{"formula": "Pb4SSeTe2", "sg": "Pmm2", "case": "neutral sulfur-on-selenium antisite defect, 32-atom cell", "xc": "HSE06@PBE", "computed widest DOS gap near the Fermi level EF [eV]": 0.734, "computed gap between the highest occupied and lowest unoccupied levels [eV]": 0.734}
{"formula": "SiO2 (silica)", "sg": "Cc", "case": "(010) surface plane, 8.8 Å film", "experiment": "SiO2 (amorphous): electron affinity 0.9 eV (298 K)", "xc": "RPBE", "CBM depth below vacuum [eV]": 4.3}
{"formula": "Mn2IrGe", "sg": "F-43m", "case": "(110) surface plane, 6.2 Å film", "xc": "r2SCAN", "net magnetic moment μ [Bohr magnetons per atom]": 2.0}
{"formula": "Mo2WS3Se3", "case": "sheet", "xc": "HSEsol", "remark": "doubtful", "CBM depth below vacuum [eV]": 4.2}
{"formula": "LaSbTe", "sg": "P4/nmm", "case": "neutral tellurium monovacancy, 24-atom cell, from the pure elements", "xc": "PET-OMat-S (machine-learned potential)", "energy of formation [eV]": 2.3}
{"formula": "WS3 (tungsten trisulfide)", "sg": "Pm-3m", "xc": "r2SCAN", "computed gap between the highest occupied and lowest unoccupied levels [eV]": 0.000}
{"formula": "AlB2-type molybdenum diboride", "experiment": "volume 8.27 Å³/atom (diffraction)", "xc": "optB88-vdW", "volume per atom [A^3/atom]": 9}
{"formula": "Y2AsPO8", "sg": "I-4m2", "xc": "LDA", "formation energy [eV per atom]": -3.0}
{"formula": "CuAl2O4", "sg": "Fd-3m", "experiment": "formation enthalpy -1823 kJ/mol (298 K)", "xc": "MACE-MPA-0 (machine-learned potential)", "formation energy [eV per atom]": -2.4}
{"formula": "HgSnCO", "sg": "R3m", "case": "(11-20) surface, 3.6 Å film", "xc": "r2SCAN", "ionization potential [eV]": 5.4}
{"formula": "InGa3Al2P6", "sg": "P-4m2", "case": "neutral phosphorus-on-aluminum antisite defect, 24-atom cell, from the pure elements", "xc": "PBE", "remark": "doubtful: it includes the strain energy of another functional's geometry", "energy of formation [eV]": 2.9}
{"formula": "Al4P2AsSb", "sg": "Cm", "case": "(010) surface, 8.1 Å film", "xc": "HSE06@PBE", "computed Eg (direct) [eV]": 1.994}
{"formula": "Sc2In2AlN5", "sg": "Imm2", "case": "neutral nitrogen monovacancy (site 1 of 5), 30-atom cell", "xc": "PBEsol", "average outward breathing displacement of the defect's nearest neighbours [Å]": -0.018, "maximum host-atom displacement [Å]": 0.117}
{"formula": "H4FeMnO4", "sg": "P2/m", "case": "sheet, 1 layer", "xc": "HSE06", "remark": "not the ground state", "maximum local spin moment [Bohr magnetons]": 4.308}
{"formula": "RuNiSi4", "sg": "P4/mmm", "case": "Ag substituting for Ru, 1 in 4", "xc": "PBE", "electronic density of states near the Fermi level (within about 0.4 eV) [states/eV per atom]": 0.279}
{"formula": "TiNbO4", "sg": "I-4m2", "xc": "PBE", "net magnetic moment μ [Bohr magnetons per atom]": 0.1}
{"formula": "LuF3", "sg": "P-3m1", "case": "(10-10) surface, 13.2 Å film", "xc": "PET-OMat-S (machine-learned potential)", "surface energy γ [J/m2]": 0.3}
{"formula": "NiPtF6", "sg": "R-3", "xc": "LDA", "maximum local spin moment [Bohr magnetons]": 1.538}
{"formula": "Hf2PS2Cl", "sg": "Pm", "case": "sheet, 1 layer", "xc": "SevenNet-l3i5+D3(BJ) (machine-learned potential)", "energy of cleavage [J/m2]": 0.4}
{"formula": "PdNiGeSi", "sg": "P21/m", "case": "neutral germanium-on-palladium antisite defect, 32-atom cell, from the pure elements", "xc": "r2SCAN", "remark": "doubtful: it includes the strain energy of another functional's geometry", "energy of formation [eV]": 2.7}
{"formula": "ThRhSi3", "sg": "I4mm", "case": "neutral silicon-on-rhodium antisite defect, 25-atom cell, from the pure elements", "xc": "MACE-MPA-0 (machine-learned potential)", "energy of formation [eV]": 3.5}
{"formula": "K2MgNiF6", "sg": "P4/mmm", "xc": "r2SCAN", "ρ [g cm⁻³]": 3.606, "average nearest-neighbor distance [Å]": 2.151, "mean Ni–neighbor distance (6 nearest neighbors) [Å]": 2.003, "mean Mg–neighbor distance (6 nearest neighbors) [Å]": 1.983}
{"formula": "wurtzite indium nitride", "sg": "P63mc", "case": "(10-10) surface plane, 12.3 Å film", "xc": "PBE", "ionization potential [eV]": 5.2}
{"formula": "2H-Si0.5Ge0.5", "case": "(10-10) surface plane, 13.5 Å film, hydrogen-capped", "xc": "PET-MAD-S 1.6 (machine-learned potential)", "surface energy referenced to the bulk and molecular H2 [J/m2]": 0.273}